Simulation summary

DFT (PBEsol) predicts that Bi2O2Se (space group I4/mmm, #139) has an average electron effective mass of 0.16 m_0. In experiments on Bi2O2Se (I4/mmm), the electron mass is 0.37 m_e (along c).

r2SCAN meta-GGA predicts that LuPO3 (space group R-3c, #167) (in the LuBO3 lattice) has a mean nearest-neighbour distance of 1.712 Å and a ⟨d⟩ from the P site to its 3 NNs of 1.605 Å.

HSE06@PBE gives GeSnC2 (space group P-4m2) a calculated direct gap E_g,dir of 2.318 eV.

r2SCAN meta-GGA gives AlGaP2 (space group P3m1, #156) an enthalpy of formation of -0.6 eV atom⁻¹.

DFT (PBEsol) predicts that B2 CdLu has a N(E) within ~0.2 eV of E_F of 0.788 states/eV per atom, an average band velocity magnitude at E_F of 4.650 10⁵ m/s, an isotropic shear modulus μ (Hill approximation) of 32.07 GPa, an aggregate Young's modulus Y (VRH) of 83.42 GPa, an elastic constant C11 of 88.96 GPa and an elastic constant C12 of 60.22 GPa.

DFT (PBEsol) predicts that A15 Nb3Si (space group Pm-3n, #223) has a N(E) within ~0.2 eV of E_F of 1.249 states/eV per atom, an isotropic shear modulus μ (Hill approximation) of 91.69 GPa, an aggregate Young's modulus Y (VRH) of 238.0 GPa, an elastic constant C11 of 352.3 GPa, an elastic constant C12 of 118.6 GPa and an elastic constant C44 of 77.91 GPa.

DFT (PBE) gives rock-salt CaS (space group Fm-3m, #225) an atomic volume of 24 Å³/atom. Experiment gives it a volume of 23.03 Å³/atom (diffraction).

MS2 predicts that rutile SnO2 (Pnnm before geometry optimization) (remark: doubtful: it includes the strain energy of another functional's geometry) has an enthalpy of formation of -1.8 eV atom⁻¹. In experiments on SnO2 (P42/mnm), the formation enthalpy is -138.8 kcal/mol, or -2.006 eV/atom (rutile).

DFT (PBEsol) predicts that rock-salt NaCl (space group Fm-3m) has an atomic volume of 22 Å³/atom. Experiment gives it a volume of 22.19 Å³/atom (diffraction).

vdW-DF-cx predicts that GaInNSb (space group R3m, #160) has a calculated E_gap of 0.0 eV.

DFT (PBEsol) gives BiKS2 (space group R-3m, #166) an atomic volume of 27 Å³/atom. Experiment gives BiKS2 (R-3m) a volume of 27.18 Å³/atom (293 K, diffraction).

DFT (PBEsol) gives zinc-blende SiC an atomic volume of 10 Å³/atom. When it is measured, the volume is 10.35 Å³/atom (diffraction).

DFT (PBEsol) gives Al3Rh (space group Pm-3m, #221) a lattice constant a of 3.842 Å, a density of 5.381 g/cc and a mean nearest-neighbour distance of 2.717 Å.

GW (G0W0@PBEsol) predicts that NaHF2 (space group R-3m, #166) (under 2 GPa pressure) has a calculated direct gap E_g,dir of 11.81 eV.

revPBE+D3(BJ) predicts that AlBaSiH (space group P3m1, #156) (uniaxial strain ∥ [0001]: -1.6%) has a calculated direct gap E_g,dir of 1.218 eV.

DFT (PBEsol) predicts that TiHfSi (space group F-43m, #216) has an enthalpy of formation of 0.5 eV atom⁻¹.

DFT (PBE) gives HgCsBr3 (space group Pm-3m, #221) a calculated E_gap of 0.0 eV. Experiment gives HgCsBr3 (trigonal noncentrosymmetric, P32) a band gap of 3.0 eV (powder, UV-vis diffuse reflectance).

PBEsol on HSE06 bands+SOC gives InN (space group F-43m) (remark: doubtful) a direction-averaged hole drift mobility at room temperature of 96.99 cm2/V·s. When InN (wurtzite, P63mc) is measured, the hole mobility is 30 cm²/(V s) (300 K).

DFT (PBEsol) gives layered perovskite TiSr2O4 (under 8 GPa pressure) a lattice constant a of 3.813 Å, a c-axis length of 12.31 Å, a density of 5.327 g/cc, a mean nearest-neighbour distance of 2.063 Å, a minimum first-shell distance around O of 1.907 Å and a first-shell O bond distance (max.) of 1.972 Å. Experimentally, TiSr2O4 (I4/mmm) at ambient pressure has a density of 4.7 g/cm³. Experimentally, TiSr2O4 (K2NiF4 type, I4/mmm) at ambient pressure has a = 3.88, c = 12.6 Å (X-ray diffraction).

DFT (PBE) gives GeSi3 (space group P3m1, #156) (-2% (0001) biaxial strain) an atomic volume of 21 Å³/atom.

PET-MAD-S 1.6 (machine-learned potential) predicts that Mg3Sb2 (space group P-3m1, #164) (under 1 GPa pressure) has a lattice thermal conductivity at room temperature, averaged over x, y and z of 1.717 W/m·K, a κ_L perpendicular to c at room temperature of 1.623 W/m·K, a κ_ph ∥ c at room temperature of 1.905 W/m·K and a Tr(κ_L)/3 at room temperature with zero isotopic mass variance of 1.732 W/m·K. Measurements on Mg3Sb2 (P-3m1) find a thermal conductivity of 1.4 W/(m K) (300 K, lattice part, undoped p-type, approximate). Measurements on Mg3Sb2 (P-3m1) at ambient pressure find a thermal conductivity of 1.55 W/(m K) (single crystal, in the basal plane, steady state below 300 K) and a thermal conductivity of 2.08 W/(m K) (295 K).

DFT (PBEsol) predicts that Ti2CuAl (space group I4/mmm) has an out-of-plane (c-axis) ρλ product of 10.96 10⁻¹⁶ Ω m².

vdW-DF-cx predicts that A15 Ta3Sb has a N(E) within ~0.2 eV of E_F of 0.356 states/eV per atom.

PBE0@PBE predicts that dolomite-type SrB2SnO6 (space group R-3) has a calculated E_gap of 6.5 eV.

r2SCAN meta-GGA predicts that NaN3 (space group R-3m, #166) (+0.8% (0001) biaxial strain) has an out-of-plane strain ε_⊥ for the (0001) orientation of -0.337 %.

r2SCAN meta-GGA gives TaNbSi (space group P3m1) an atomic volume of 18 Å³/atom.

DFT (PBEsol) gives zinc-blende ZnSe (space group F-43m) (-1% uniaxial strain along [001]) a density of 5.363 g/cc, a mean nearest-neighbour distance of 2.439 Å, a minimum first-shell distance around Zn of 2.439 Å, a first-shell Zn bond distance (max.) of 2.439 Å and an average lateral strain of 0.378 %. As measured, unstrained ZnSe (zincblende, F-43m) has a density of 5.27 g/cm³.

PET-OMAD-S (machine-learned potential) predicts that Zn4Se3O (space group P-43m, #215) has an energy relative to the composition-weighted average of ZnSe and ZnO in their F-43m forms of 97.87 meV/atom.

DFT (PBEsol) gives B1 CdO (-0.75% (111) biaxial strain) (remark: doubtful) a N(E) within ~0.2 eV of E_F of 0.043 states/eV per atom.

r2SCAN meta-GGA gives VTiB2 (space group P4/mmm, #123) a room-temperature resistivity of 7 micro-ohm cm.

r2SCAN+rVV10 predicts that MgGeN2 (space group R3m, #160) (+1.5% (0001) biaxial strain) has a calculated direct gap E_g,dir of 0.428 eV. In the lab, MgGeN2 (Pna21) shows a band gap of 4.28 eV (film, optical transmittance).

SCAN predicts that rock-salt CaTe (space group Fm-3m, #225) has a reciprocal of the direction-averaged inverse hole effective mass of 0.343 m_0.